Calculated properties

We ran DFT (PBE) on SbBO$_{3}$ (P2$_{1}$3) and found that its volume is 26 A^3/atom.
We ran r2SCAN meta-GGA on RbSrCd$_{4}$ (Pmma) and found that its volume is 31 A^3/atom.
We ran r2SCAN meta-GGA on Pb$_{2}$GeSiO$_{6}$ (Pmn2$_{1}$) and found that its volume is 16 A^3/atom.
When CoVO3F (Pc) is calculated with r2SCAN+U, the volume is 10 A^3/atom.
When LuSeBr (Pmmn) is calculated with r2SCAN+rVV10, the volume is 29 A^3/atom.
When Be$_{4}$SiN$_{4}$ (Cm) is calculated with r2SCAN meta-GGA, the volume is 7 A^3/atom.
When EuCo$_{2}$Ge$_{2}$ (I4/mmm) is calculated with r2SCAN meta-GGA, the volume is 16 A^3/atom.
We ran r2SCAN+U on YFeO$_{2}$ (R$\bar{3}$m) and found that its volume is 16 A^3/atom.
When AgCoF$_{5}$ (C2/c) is calculated with r2SCAN+U, the volume is 13 A^3/atom. When AgCoF5 (C2/c) is measured, the volume is 13.41 Å³/atom (293 K, diffraction).
We ran HSE06 hybrid DFT on T-YTaO4 (I41/a) and found that its volume is 12 A^3/atom. In the lab, YTaO4 (P2/c) shows a volume of 12.22 Å³/atom (diffraction).
When silicon dioxide (SiO$_{2}$) (I4/mcm) is calculated with r2SCAN+rVV10, the volume is 12 A^3/atom. When SiO2 (P3121) is measured, the volume is 12.62 Å³/atom (diffraction).
We ran r2SCAN meta-GGA on Cs2AuAlAs2 (Ibam) and found that its volume is 32 A^3/atom.
We ran HSE06 hybrid DFT on CsY(SO4)2 (P-3) and found that its volume is 19 A^3/atom.
When RhPd$_{2}$Pt$_{5}$ (I4/mmm) is calculated with DFT (PBE), the volume is 15 A^3/atom.
We ran r2SCAN+D4 on AlNbBr$_{8}$ (Cmcm) and found that its volume is 33 A^3/atom.
We ran r2SCAN meta-GGA on TbMn6GaGe5 (P-6m2) and found that its volume is 15 A^3/atom.
When Ac$_{2}$MnFeO$_{6}$ (I4/m) is calculated with r2SCAN+U, the volume is 13 A^3/atom.
When CsMgPdF$_{5}$ (Imma) is calculated with r2SCAN+rVV10, the volume is 16 A^3/atom.
We ran r2SCAN meta-GGA on ilmenite MgIrO$_{3}$ and found that its volume is 11 A^3/atom.
When Cd3Co3Fe2O12 (Ia-3d) is calculated with r2SCAN+U, the volume is 12 A^3/atom.
We ran r2SCAN+rVV10 on BaHgSe$_{2}$ (Pmc2$_{1}$) and found that its volume is 31 A^3/atom. Experiment gives BaHgSe2 (Pmc21) a volume of 30.76 Å³/atom (153 K, diffraction).
When Sr$_{3}$AsCl$_{3}$ (Pm$\bar{3}$m) is calculated with DFT (PBE), the volume is 33 A^3/atom.
When CsTlF$_{3}$ (Fm$\bar{3}$m) is calculated with r2SCAN+rVV10, the volume is 21 A^3/atom.
When trigonal selenium is calculated with DFT (PBE), the volume is 30 A^3/atom. Experiment gives Se (P3221) a volume of 27.26 Å³/atom (diffraction).